{"compound": "ZrTi₂B₆", "space_group": "R-3m, rhombohedral", "method": "PET-OMAD-S (machine-learned potential)", "shear modulus (Hill average) [GPa]": 222.6, "Young's modulus (Hill average) [GPa]": 504.8, "highest zone-centre vibration of the computed cell [cm⁻¹]": 877.5, "energy of mixing from TiB2 and ZrB2 in the P6/mmm structure [meV/atom]": 37.26, "Poisson's ratio (Hill average)": 0.134, "longitudinal speed of sound in a polycrystal [km/s]": 10.12}
{"compound": "In₂GaN₃", "space_group": "P-3m1, trigonal", "method": "GGA-PBEsol", "shear modulus (Hill average) [GPa]": 97.28, "Young's modulus (Hill average) [GPa]": 249.9, "elastic constant C11 [GPa]": 328.4, "elastic constant C12 [GPa]": 150.5, "elastic constant C13 [GPa]": 97.60}
{"compound": "γ''-NbNi₃", "space_group": "I4/mmm, tetragonal", "method": "PET-OMAD-S (machine-learned potential)", "shear modulus (Hill average) [GPa]": 98.62, "Young's modulus (Hill average) [GPa]": 256.0, "elastic constant C11 [GPa]": 305.6, "elastic constant C12 [GPa]": 176.5, "elastic constant C13 [GPa]": 155.7, "elastic constant C33 [GPa]": 315.9}
{"compound": "BeHgS2", "space_group": "R3m", "method": "PET-OMat-S (machine-learned potential)", "shear modulus (Hill average) [GPa]": 28.00, "Young's modulus (Hill average) [GPa]": 73.11, "elastic constant C11 [GPa]": 86.19, "elastic constant C12 [GPa]": 38.13, "elastic constant C13 [GPa]": 45.58, "elastic constant C33 [GPa]": 157.6}
{"compound": "rock-salt CaS", "space_group": "Fm-3m", "system": "at 1 GPa", "method": "GGA-PBEsol", "shear modulus (Hill average) [GPa]": 43.60, "Young's modulus (Hill average) [GPa]": 107.2, "elastic constant C11 [GPa]": 149.6, "elastic constant C12 [GPa]": 24.13, "elastic constant C44 [GPa]": 34.06}
{"compound": "HfWNb₂N₄", "space_group": "P-6m2, hexagonal", "method": "PET-MAD-S 1.6 (machine-learned potential)", "shear modulus (Hill average) [GPa]": 161.6, "Young's modulus (Hill average) [GPa]": 402.9, "elastic constant C11 [GPa]": 493.7, "elastic constant C12 [GPa]": 198.7, "elastic constant C13 [GPa]": 117.5, "elastic constant C33 [GPa]": 531.7}
{"compound": "BN", "space_group": "P-6m2, hexagonal", "method": "rev-vdW-DF2", "shear modulus (Hill average) [GPa]": 95.01, "Young's modulus (Hill average) [GPa]": 231.9, "energy relative to the zinc blende structure [meV/atom]": 2.55, "Poisson's ratio (Hill average)": 0.221, "experimental value": "BN (cubic, F-43m): shear modulus 405 GPa (polycrystal, 298 K, binderless sintered, grain size 2-12 um), Poisson's ratio 0.12; BN (hexagonal, P63/mmc): Young's modulus 35 GPa (ceramic, hot-pressed, perpendicular direction)"}
{"compound": "ordered Mg₀.₇₅Zn₀.₂₅O", "space_group": "P4/mmm, tetragonal", "system": "-1.6% biaxial strain in the (001) plane", "method": "GGA-PBEsol", "shear modulus (Hill average) [GPa]": 115.6, "Young's modulus (Hill average) [GPa]": 285.3, "elastic constant C11 [GPa]": 368.1, "elastic constant C12 [GPa]": 93.74, "elastic constant C13 [GPa]": 109.1}
{"compound": "zinc-blende CdSe", "system": "+0.8% biaxial strain in the (001) plane", "method": "GGA-PBEsol", "shear modulus (Hill average) [GPa]": 15.45, "Young's modulus (Hill average) [GPa]": 42.12, "energy relative to the unstrained cell [meV/atom]": 0.450, "mean in-plane stress, positive in tension [GPa]": 0.363, "Poisson's ratio (Hill average)": 0.363, "experimental value": "CdSe (F-43m): Young's modulus 53 GPa (film, on GaSb (211)B substrate, nanoindentation); unstrained CdSe (P63mc): shear modulus 15.3 GPa, Poisson's ratio 0.37"}
{"compound": "NaInSe2", "space_group": "R-3m", "method": "PET-OMAD-S (machine-learned potential)", "shear modulus (Hill average) [GPa]": 22.99, "Young's modulus (Hill average) [GPa]": 58.03, "elastic constant C11 [GPa]": 81.36, "elastic constant C12 [GPa]": 30.30, "elastic constant C13 [GPa]": 23.66, "elastic constant C33 [GPa]": 55.81}
{"compound": "ordered AlAs₀.₇₅P₀.₂₅", "space_group": "P-43m, cubic", "method": "PET-OMat-S (machine-learned potential)", "shear modulus (Hill average) [GPa]": 41.16, "Young's modulus (Hill average) [GPa]": 103.4, "highest zone-centre vibration of the computed cell [cm⁻¹]": 385.6, "energy of mixing from AlP and AlAs in the F-43m structure [meV/atom]": 4.990, "Poisson's ratio (Hill average)": 0.256, "Vickers hardness (empirical estimate) [GPa]": 6.215}
{"compound": "YPd₂Si₂", "space_group": "I4/mmm, tetragonal", "method": "PET-OMAD-S (machine-learned potential)", "shear modulus (Hill average) [GPa]": 52.52, "Young's modulus (Hill average) [GPa]": 139.3, "elastic constant C11 [GPa]": 190.9, "elastic constant C12 [GPa]": 77.43, "elastic constant C13 [GPa]": 118.7, "elastic constant C33 [GPa]": 208.7}
{"compound": "D022 VAl₃", "method": "PET-OMAD-S (machine-learned potential)", "shear modulus (Hill average) [GPa]": 91.28, "Young's modulus (Hill average) [GPa]": 216.8, "Poisson's ratio (Hill average)": 0.188, "longitudinal speed of sound in a polycrystal [km/s]": 7.899, "transverse speed of sound in a polycrystal [km/s]": 4.898, "elastic Debye temperature [K]": 661.0}
{"compound": "CuAu-ordered Al₀.₅Ga₀.₅As", "space_group": "P-4m2, tetragonal", "method": "PET-OMAD-S (machine-learned potential)", "shear modulus (Hill average) [GPa]": 36.78, "Young's modulus (Hill average) [GPa]": 92.86, "highest zone-centre vibration of the computed cell [cm⁻¹]": 357.6, "energy of mixing from GaAs and AlAs in the F-43m structure [meV/atom]": 4.293, "Poisson's ratio (Hill average)": 0.263, "longitudinal speed of sound in a polycrystal [km/s]": 5.048}
{"compound": "cubic Na₂S", "system": "-3% biaxial strain in the (110) plane", "method": "GGA-PBEsol", "shear modulus (Hill average) [GPa]": 19.01, "Young's modulus (Hill average) [GPa]": 48.31, "energy relative to the unstrained cell [meV/atom]": 8.734, "mean in-plane stress, positive in tension [GPa]": -1.994, "Poisson's ratio (Hill average)": 0.270}
{"compound": "ordered Sn₀.₂₅Si₀.₇₅", "space_group": "P-4m2, tetragonal", "method": "GGA-PBEsol", "shear modulus (Hill average) [GPa]": 45.76, "Young's modulus (Hill average) [GPa]": 114.3, "elastic constant C11 [GPa]": 142.9, "elastic constant C12 [GPa]": 31.16, "elastic constant C13 [GPa]": 53.08, "elastic constant C33 [GPa]": 122.0}
{"compound": "CaAl₂C₂", "space_group": "P-3m1, trigonal", "method": "PET-OMat-S (machine-learned potential)", "shear modulus (Hill average) [GPa]": 104.5, "Young's modulus (Hill average) [GPa]": 243.0, "elastic constant C11 [GPa]": 280.0, "elastic constant C12 [GPa]": 57.82, "elastic constant C13 [GPa]": 44.28, "elastic constant C33 [GPa]": 235.1}
{"compound": "ordered Ga₀.₅Al₀.₅P", "space_group": "P-4m2, tetragonal", "method": "GGA-PBEsol", "shear modulus (Hill average) [GPa]": 49.16, "Young's modulus (Hill average) [GPa]": 124.0, "elastic constant C11 [GPa]": 161.2, "elastic constant C12 [GPa]": 33.92, "elastic constant C13 [GPa]": 63.71}
{"compound": "TiNb2", "space_group": "P-3m1", "system": "on the lattice of TiW2", "method": "MACE-MPA-0 (machine-learned potential)", "shear modulus (Hill average) [GPa]": 32.53, "Young's modulus (Hill average) [GPa]": 93.50, "elastic constant C11 [GPa]": 292.2, "elastic constant C12 [GPa]": 234.0, "elastic constant C13 [GPa]": 228.3, "elastic constant C33 [GPa]": 275.5}
{"compound": "RbScS₂", "space_group": "R-3m, rhombohedral", "method": "GGA-PBEsol", "shear modulus (Hill average) [GPa]": 32.52, "Young's modulus (Hill average) [GPa]": 80.77, "elastic constant C11 [GPa]": 96.82, "elastic constant C12 [GPa]": 27.59, "elastic constant C13 [GPa]": 29.31}
{"compound": "ZrPtGe", "space_group": "F-43m, cubic", "system": "-2% uniaxial strain along [110]", "method": "GGA-PBEsol", "shear modulus (Hill average) [GPa]": 65.29, "Young's modulus (Hill average) [GPa]": 172.9, "energy relative to the unstrained cell [meV/atom]": 4.349, "uniaxial stress, positive in tension [GPa]": -3.534, "Poisson's ratio (Hill average)": 0.324}
{"compound": "Ti₃NbC₄", "space_group": "Pm-3m, cubic", "method": "PET-OMAD-S (machine-learned potential)", "shear modulus (Hill average) [GPa]": 163.7, "Young's modulus (Hill average) [GPa]": 403.2, "highest zone-centre vibration of the computed cell [cm⁻¹]": 634.5, "energy of mixing from TiC and NbC in the Fm-3m structure [meV/atom]": -34.02, "Poisson's ratio (Hill average)": 0.232, "longitudinal speed of sound in a polycrystal [km/s]": 8.991, "experimental value": "Ti0.75Nb0.25C (alloy, Fm-3m): Young's modulus 497 GPa (nanoindentation)"}
{"compound": "ZrScN₂", "space_group": "P4/mmm, tetragonal", "method": "PET-OMAD-S (machine-learned potential)", "shear modulus (Hill average) [GPa]": 168.0, "Young's modulus (Hill average) [GPa]": 404.2, "highest zone-centre vibration of the computed cell [cm⁻¹]": 535.9, "energy of mixing from ZrN and ScN in the Fm-3m structure [meV/atom]": -44.19, "Poisson's ratio (Hill average)": 0.203, "longitudinal speed of sound in a polycrystal [km/s]": 8.694}
{"compound": "Zn3HgSe4", "space_group": "P-43m", "method": "PET-OMAD-S (machine-learned potential)", "shear modulus (Hill average) [GPa]": 24.16, "Young's modulus (Hill average) [GPa]": 63.79, "highest zone-centre vibration of the computed cell [cm⁻¹]": 210.2, "energy of mixing from ZnSe and HgSe in the F-43m structure [meV/atom]": 12.45, "Poisson's ratio (Hill average)": 0.320, "longitudinal speed of sound in a polycrystal [km/s]": 3.836}